First-principles data

Compound, Symmetry, Method, Result, lab value
Re2CaO8, P-3m1, HSE06, theoretical direct band gap 5.53 eV, -
Ge4As2Te7, R-3m, HSE06, theoretical direct band gap 0.44 eV; theoretical band gap with SOC 0.19 eV, -
Tl2SnAs2S6, P-3, HSE06, theoretical direct band gap 1.80 eV; theoretical band gap with SOC 1.64 eV, "band gap = 1.68 eV (powder, diffuse reflectance), optical gap = 1.68 eV (at an unstated temperature, by diffuse reflectance)"
InCdAsS, R3m, HSE06+D3, theoretical direct band gap 1.00 eV; theoretical band gap with SOC 0.88 eV; crystal density 5.34 g/cm^3; energy relative to competing phases 22 meV/atom, -
CdSr2As2, Cmc2_1, HSE06, theoretical direct band gap 1.28 eV; theoretical band gap with SOC 1.22 eV, -
LuBiO3, R3c, HSE06, theoretical direct band gap 4.64 eV; theoretical band gap with SOC 4.08 eV; crystal density 9.11 g/cm^3; energy relative to competing phases 45 meV/atom, -
cubic ZnTe, -, HSE06, theoretical direct band gap 2.30 eV; theoretical band gap with SOC 1.99 eV, band gap = 2.26 eV (bulk)
AgCd2GaO4, I-42m, HSE06, theoretical direct band gap 1.24 eV; theoretical band gap with SOC 1.06 eV, -